Simulation summary

In3Ga5Se5S3 [P3m1], +0.75% biaxial strain in the (0001) plane | r2SCAN+D3(BJ) | volume per atom: 25.4 A^3/atom
hexagonal KCdSb [No. 194] | TM | volume per atom: 32.6 A^3/atom
Y2IrSi [Amm2], -2% uniaxial strain along [001] | HISS | volume per atom: 21.8 A^3/atom
cubic cadmium(II) oxide [No. 225] | DFT (LDA) | volume per atom: 12.6 A^3/atom; vs expt.: volume = 12.95 Å³/atom (diffraction)
CsNO2 [Imm2] | DFT (LDA) | volume per atom: 22.8 A^3/atom
Mg2RuGa3 [R-3m], -3% biaxial strain in the (0001) plane | DFT-HSE06 | volume per atom: 15.8 A^3/atom
H2CdO2 [Cm], +1% biaxial strain in the (001) plane | BEEF-vdW | volume per atom: 10.9 A^3/atom; vs expt.: unstrained H2CdO2 (Cm): volume = 9.85 Å³/atom (diffraction)
monoclinic ordered HfTe0.25Se0.75 [No. 5] | DFT-PBEsol | volume per atom: 19.9 A^3/atom